Volume, by material and method

B6C (Cmcm). Calculations give 7.73 Å³/atom with r2SCAN. Experiment gives 8.21 Å³/atom (diffraction).

Mg(OH)F (Pnma). Calculations give 9.45 Å³/atom with PBE, 9.03 Å³/atom with AFQMC on the volume (with the RPA's size correction), 9.01 Å³/atom with the RPA on the volume (on r2SCAN's orbitals), 9.12 Å³/atom with HSE06, 8.85 Å³/atom with r2SCAN+rVV10 and 8.98 Å³/atom with r2SCAN. Measurements give 9.10 Å³/atom (diffraction).

Ti6Si2B (P-62m). Calculations give 14.62 Å³/atom with MACE-MPA-0 (machine-learned potential), 14.58 Å³/atom with r2SCAN, 14.28 Å³/atom with PBEsol, 14.28 Å³/atom with PET-OMAD-S (machine-learned potential), 14.73 Å³/atom with SevenNet-0 (machine-learned potential), 14.7 Å³/atom with PBE, 14.72 Å³/atom with PET-OMat-S (machine-learned potential) and 14.5 Å³/atom with r2SCAN+rVV10. Experiment gives 14.86 Å³/atom (diffraction).

CaMgSiO4 (Pnma). Calculations give 11.31 Å³/atom with r2SCAN. Experiment gives 12.24 Å³/atom (diffraction) and 12.20 Å³/atom (diffraction).

NdOsO4 (Pna21). Calculations give 12.91 Å³/atom with r2SCAN. In the lab it is 12.82 Å³/atom (diffraction).

Li3SmBi2 (P-3m1). Calculations give 23.53 Å³/atom with PET-OMat-S (machine-learned potential), 23.26 Å³/atom with r2SCAN, 23.65 Å³/atom with SevenNet-0 (machine-learned potential), 23.4 Å³/atom with PBE and 23.1 Å³/atom with PBEsol. Measurements give 22.88 Å³/atom (200 K, diffraction).

Cs2PO3F (Pnma). Calculations give 20.48 Å³/atom with PBEsol, 20.89 Å³/atom with r2SCAN and 22.2 Å³/atom with SevenNet-0 (machine-learned potential). Measurements give 20.65 Å³/atom (100 K, diffraction) and 20.90 Å³/atom (240 K, diffraction).

C24H12B2N4S4 (P-1). Calculations give 11.5 Å³/atom with PBEsol+D3(BJ), 12.25 Å³/atom with HSE06+D3(BJ), 11.69 Å³/atom with vdW-DF3-opt1, 12.16 Å³/atom with r2SCAN+D3(BJ), 11.88 Å³/atom with r2SCAN+rVV10, 11.22 Å³/atom with LDA, 12.29 Å³/atom with r2SCAN+D4 and 12.09 Å³/atom with rVV10. Measurements give 12.65 Å³/atom (173 K, diffraction) and 12.53 Å³/atom (173 K, diffraction).

K4EuP2S8 (Ibam). Calculations give 25.31 Å³/atom with r2SCAN+rVV10. Experiment gives 26.17 Å³/atom (168 K, diffraction).

KCoAu3(CN)6 (P312). Calculations give 18.34 Å³/atom with r2SCAN. In the lab it is 18.54 Å³/atom (diffraction).

Ba2Ni3F10 (C2/m). Calculations give 13.79 Å³/atom with PBE+U and 13.36 Å³/atom with r2SCAN+U. Experiment gives 13.36 Å³/atom (diffraction).

K2PbO3 (P63/mcm). Calculations give 16.19 Å³/atom with r2SCAN. Measurements give 15.87 Å³/atom (diffraction).